Computed values

At the LDA level, L10 FePt in P4/mmm (at 5 GPa) shows a net spin moment of 1.57 Bohr magnetons per atom. Measurements on FePt (P4/mmm) at ambient pressure find a net moment of 1.7 μB/atom. According to r²SCAN, Cu3Au-type PtNi3 has a net spin moment of 0.70 Bohr magnetons per atom. As measured, it has a saturation moment per atom of 0.415 μB (Cu3Au type, 0 K, ordered state).